{"compound": "cubic perovskite thallium manganese fluoride", "system": "uniaxial [001] strain of +1%", "method": "B3PW91", "largest spin moment on one atom [μB]": 4.605, "experiment": "unstrained TlMnF3 (cubic perovskite, Pm-3m): ordered moment = 4.9 μB (for Mn, 4.2 K, neutron diffraction)"}
{"compound": "SnGeO4", "space_group": "Cm", "method": "DFT (PBEsol)", "volume [Å³/atom]": 12.5}
{"compound": "Ni3PdPt4Pb4", "space_group": "I4mm", "method": "DFT (r2SCAN)", "volume [Å³/atom]": 17.8}
{"compound": "Co9WTa2", "space_group": "R3m", "system": "biaxial ε_∥ = +0.5%, (10-10) plane", "method": "DFT (r2SCAN)", "lattice constant c [Å]": 18.59, "density [g/cm³]": 12.85, "mean distance to the nearest neighbour [Å]": 2.460, "shortest distance from Ta to its first shell of neighbours [Å]": 2.540, "longest distance from Ta to its first shell of neighbours [Å]": 2.603, "strain normal to the (10-10) plane [%]": -0.359}
{"compound": "Os2As2TeSe", "space_group": "P-1", "method": "MS-B86bl", "remark": "doubtful", "mean electron effective mass [m_e]": 0.57}
{"compound": "In3AgAu2Y2Ca", "space_group": "Cm", "method": "r²SCAN+rVV10+SOC", "density of states within about 0.4 eV of the Fermi level [states/eV per atom]": 0.414}
{"compound": "Au4W", "space_group": "I4/m", "method": "PET-MAD-S 1.6 (machine-learned potential)", "volume [Å³/atom]": 17.1}
{"compound": "Al4Ag", "space_group": "R-3m", "method": "optB86b-vdW", "density of states within about 0.2 eV of the Fermi level [states/eV per atom]": 0.322}
{"compound": "SnHf3Se8", "space_group": "R-3m", "method": "HSE06+D3(BJ)", "density of states within about 0.4 eV of the Fermi level [states/eV per atom]": 0.122}
{"compound": "cobalt metaphosphate", "space_group": "P-31m", "system": "with the lattice vectors of CoAs2O6", "method": "WC", "calculated band gap [eV]": 0.29}
{"compound": "RuCoIrTi", "space_group": "F-43m", "method": "r²SCAN+rVV10", "net magnetic moment [μB/atom]": 1.02}
{"compound": "Al2PAs", "space_group": "P-4m2", "method": "DFT (r2SCAN)", "lowest optical phonon at the zone centre (negative if imaginary) [cm⁻¹]": 131.0}
{"compound": "Cu2Sc2Ba3O5S2", "space_group": "I4/mmm", "method": "hybrid DFT (HSE06)", "calculated smallest direct gap [eV]": 2.995, "experiment": "band gap = 3.24 eV (powder, diffuse reflectance)"}
{"compound": "Mg7CuO8", "space_group": "R-3m", "method": "DFT (PBEsol)", "volume [Å³/atom]": 9.3}
{"compound": "η-AuSn4", "space_group": "Ccce", "method": "PBEsol+D3(BJ)", "density of states within about 0.2 eV of the Fermi level [states/eV per atom]": 0.448}
{"compound": "In3Co3Pd2", "space_group": "P-62m", "method": "DFT (r2SCAN)", "density of states within about 0.2 eV of the Fermi level [states/eV per atom]": 0.474, "spin polarisation near the Fermi level [%]": -31.67, "largest spin moment on one atom [μB]": 1.736}
{"compound": "Ga7Nb10", "space_group": "P-31m", "method": "DFT (r2SCAN)", "bulk modulus [GPa]": 171}
{"compound": "SnPb4SeTe4", "space_group": "I4/mmm", "method": "SevenNet-l3i5 (machine-learned potential)", "shear modulus (Hill average) [GPa]": 21.25, "Young's modulus (Hill average) [GPa]": 53.96, "elastic constant C11 [GPa]": 67.33, "elastic constant C12 [GPa]": 42.88, "elastic constant C13 [GPa]": 7.64, "elastic constant C33 [GPa]": 100.2}
{"compound": "TaW3Ir2", "space_group": "Cmmm", "method": "DFT (PBEsol)", "remark": "doubtful: it relaxed to a cell whose proportions differ from the given one's by over 8%", "formation energy [eV/atom]": -0.19}
{"compound": "Al2B4As3PSb2", "space_group": "Cm", "method": "DFT (r2SCAN)", "hole mass (harmonic mean over directions) [m_e]": 0.251}
{"compound": "cubic K2SiF6", "space_group": "Fm-3m", "method": "DFT (PBEsol)", "calculated band gap [eV]": 7.46, "experiment": "optical gap = 9.6 eV (powder, 7.3 K, exciton peak in synchrotron VUV luminescence excitation spectrum)"}
{"compound": "MoSr3S6", "space_group": "C2/m", "method": "DFT (PBEsol)", "density of states within about 0.2 eV of the Fermi level [states/eV per atom]": 0.232}
{"compound": "Zn2Fe4HfGe", "space_group": "P4/mmm", "method": "DFT (PBEsol)", "remark": "doubtful: it relaxed to a cell whose proportions differ from the given one's by over 8%", "volume [Å³/atom]": 12.4}
{"compound": "V2MnCaK2O8", "space_group": "P-3m1", "method": "DFT (r2SCAN)", "largest spin moment on one atom [μB]": 4.464}
{"compound": "LaZrN2", "space_group": "R-3m", "system": "+2.25% biaxial strain in the (0001) plane", "method": "WC", "density of states within about 0.2 eV of the Fermi level [states/eV per atom]": 0.273, "mean Fermi velocity [10⁵ m/s]": 7.268}
{"compound": "MoTi3", "space_group": "I4/mmm", "method": "v2-sregTM", "mean Fermi velocity [10⁵ m/s]": 2.076}
{"compound": "PbBeNa2P2", "space_group": "P3m1", "system": "biaxially strained by -3% in the (0001) plane, cell otherwise fixed", "method": "PET-OMAD-S (machine-learned potential)", "energy relative to the unstrained cell [meV/atom]": 16.91, "mean in-plane stress, positive in tension [GPa]": -4.490}
{"compound": "BiInF6", "space_group": "P-3", "method": "revPBE0", "remark": "doubtful: it includes the strain energy of another functional's geometry", "energy relative to the R-3 order [meV/atom]": 4.836}
{"compound": "Pb2CoMn3V2", "space_group": "R3m", "method": "hybrid DFT (HSE06)", "formation energy [eV/atom]": 0.96}
{"compound": "tantalum", "space_group": "Fd-3m", "method": "HSEsol", "density of states within about 0.2 eV of the Fermi level [states/eV per atom]": 0.612}
{"compound": "Sn2SeTe", "system": "sheet", "method": "rMS-RPBEl", "electron affinity [eV]": 3.27}
{"compound": "ZrSc4N5", "space_group": "I4/m", "method": "DFT (PBEsol)", "volume [Å³/atom]": 11.2}